DFT results

Within LDA (VWN), N replacing O (N_O) (site 3 of 6) in Sn5CdO6 (Pm, No. 6) (with 16.7% nitrogen) is found to have a D(E) averaged from about 0.4 eV below to about 0.4 eV above EF of 0.177 states/eV per atom.

Within DFT-PBEsol, a (11-20)-oriented WTaN2 surface (P3m1, No. 156) (thickness t = 9.1 Å) (remark: doubtful: the cells may differ in a second way, such as a distortion that only some of them made, so their differences needn't come from the stated change) is found to have a D(E) averaged from about 0.2 eV below to about 0.2 eV above EF of 0.418 states/eV per atom.

Within PET-OMat-S+D3(BJ) (machine-learned potential), Hg2GeO4 (Fddd, No. 70) is found to have an atomic volume of 15 A^3/atom. Measurements on it find a volume of 14.35 Å³/atom (diffraction).

Within DFT-r2SCAN, a (100)-oriented In3AsSb2 surface (I-4m2, No. 119) (thickness t = 9.0 Å) is found to have a mean nearest-neighbour distance of 2.734 angstrom, a film thickness (nucleus to nucleus) of 7.507 angstrom and a shortest interatomic distance of 2.616 angstrom.

A sheet of ordered Sn0.25Ge0.75C was studied in DFT-HSE06 (remark: doubtful: it includes the strain energy of another functional's geometry), where its E_mix (reference: GeC and SnC sheets of the same type) equals 43.00 meV atom⁻¹.

a (100)-oriented Ag3LiCl4 surface (C2/m, No. 12) (thickness t = 12.8 Å) was studied in DFT-PBE, where its specific surface energy equals 0.2 J m⁻².

HfTe2 (P-3m1, No. 164) (biaxially strained by -2% in the (0001) plane) was studied in optB88-vdW, where its D(E) averaged from about 0.4 eV below to about 0.4 eV above EF equals 0.292 states/eV per atom.

Ta replacing Nb (Ta_Nb) in Al2Ru4NbTi (R-3m, No. 166) (site fraction 1/4) was studied in DFT-r2SCAN, where its energy of substitution equals -0.3 eV.

ordered Zr0.5Ti0.5O2 (I41md, No. 109) was studied in DFT-PBE, where its ε∞ (isotropic average) equals 6.356, its long-wavelength index of refraction (isotropic average) equals 2.521 and its optical anisotropy Δn (ne − no) equals 0.188. As measured, Zr0.5Ti0.5O2 (Pbcn) has a refractive index of 2.2 (film, at 500 nm).

Ge substituting for C (next to 3 Ti and 3 Zr) in TiZrCN (R3m) (1 in 8) was studied in DFT-PBEsol, where its D(E) averaged from about 0.4 eV below to about 0.4 eV above EF equals 0.350 states/eV per atom.

B2 MnPd (Pm-3m) was studied in SCAN, where its D(E) averaged from about 0.4 eV below to about 0.4 eV above EF equals 0.473 states/eV per atom and its maximum spin magnetic moment on a single atom equals 4.183 Bohr magnetons. Experimentally, MnPd (CuAuI type, P4/mmm) has an ordered moment of 4.4 μB (for Mn, 298 K, neutron diffraction).

Within DFT (LDA), a sheet of yellow TlI (3L) is found to have a cleaving energy of 0.4 J m⁻².

A sheet of TaV2AsS6 (Cm, No. 8) (1L) was studied in PET-OMAD-S (machine-learned potential) (remark: doubtful: it includes the strain energy of another functional's geometry), where its ΔHf equals -0.8 eV atom⁻¹.

alpha-Ti was studied in DFT-r2SCAN, where its atomic volume equals 17 A^3/atom. Experiment gives Ti (P63/mmc) a volume of 17.64 Å³/atom (diffraction).

The (110) surface of Nb2Cr2CN (P4mm) (6.4 Å film) was studied in DFT-r2SCAN (remark: doubtful), where its specific surface energy equals 2.1 J m⁻².

Neutral Co on the Ti site (Co_Ti) in Co3Ti3Ge2Si (P3, No. 143) (vs. pure elements, 27 atoms/cell) was studied in r²SCAN+rVV10, where its defect formation enthalpy ΔHf equals 2.1 eV.

A sheet of PbSe (Cmcm, No. 63) (3L) was studied in rev-vdW-DF2, where its cleaving energy equals 0.5 J m⁻².

Within SevenNet-0 (machine-learned potential), a (0001)-oriented Mo2Nb surface (P-3m1, No. 164) (thickness t = 5.6 Å) is found to have a specific surface energy of 3.0 J m⁻².

Within DFT (LDA), a sheet of LiSbO2 (P4mm, No. 99) (2L) is found to have a harmonic average of the effective mass of holes over crystal directions of 0.728 m_e.

Within DFT-r2SCAN, the (100) surface of SrPd2Ge2 (I4/mmm) (6.5 Å film) is found to have an electron work function of 3.7 eV.

a (110)-oriented Heusler AlCu2Zr surface (Fm-3m, No. 225) (thickness t = 4.4 Å) was studied in DFT (LDA) (remark: doubtful: it includes the strain energy of another functional's geometry), where its specific surface energy equals 2.2 J m⁻².

Within MACE-MPA-0 (machine-learned potential), Sn substituting for Ga in SrGaAl2Si (P-3m1) (1 in 8) is found to have an energy of substitution of 0.1 eV.

ZnCdAs2S6 (C2, No. 5) was studied in PBE+D3(BJ), where its me* equals 0.24 m_e.

A sheet of Zr2S2TeSe was studied in DFT-HSE06, where its ionization energy equals 5.3 eV.